{"compound": "Co6Mg3Al2Si", "space_group": "Immm", "system": "at 4.5 GPa", "method": "PBEsol", "volume [Å³/atom]": 11}
{"compound": "strontium nickel silicide SrNi2Si2", "space_group": "I4/mmm", "method": "r2SCAN", "volume [Å³/atom]": 17}
{"compound": "Pb4SSeTe2", "space_group": "C2/m", "method": "SevenNet-0 (machine-learned potential)", "volume [Å³/atom]": 32}
{"compound": "Cu3Ga intermetallic", "space_group": "Pm-3m", "method": "MACE-MPA-0 (machine-learned potential)", "volume [Å³/atom]": 13}
{"compound": "hafnium zirconium molybdenum silicide HfZr3Mo2Si4", "space_group": "Amm2", "method": "PET-OMat-S (machine-learned potential)", "volume [Å³/atom]": 17}
{"compound": "Eu2STe", "space_group": "P4/mmm", "system": "+1% uniaxial deformation along [100]", "method": "PBEsol", "volume [Å³/atom]": 28}
{"compound": "yttrium bismuth oxide Y2BiO2", "space_group": "I4/mmm", "method": "vdW-DF3-opt1", "volume [Å³/atom]": 20}
{"compound": "Sc2PtPdGa2 intermetallic", "space_group": "P-6m2", "method": "r2SCAN", "volume [Å³/atom]": 17}
{"compound": "chrysene (C18H12)", "system": "under 2 GPa pressure", "method": "rVV10", "volume [Å³/atom]": 8, "measured": "C18H12 (C2/c) at ambient pressure: volume 9.49 Å³/atom (125 K, diffraction)"}
{"compound": "cesium lead iodide CsPbI3", "space_group": "Cmcm", "system": "(001) in-plane biaxial strain of -0.8%", "method": "r2SCAN", "volume [Å³/atom]": 47, "measured": "unstrained CsPbI3 (Pnma): volume 44.51 Å³/atom (295 K, diffraction)"}
{"compound": "B2BaGa2S7", "space_group": "R32", "method": "WC", "volume [Å³/atom]": 28}
{"compound": "monoclinic benzene (C6H6)", "method": "rVV10", "remark": "doubtful: two programs disagree under rVV10", "volume [Å³/atom]": 9, "measured": "volume 8.37 Å³/atom (120 K, diffraction)"}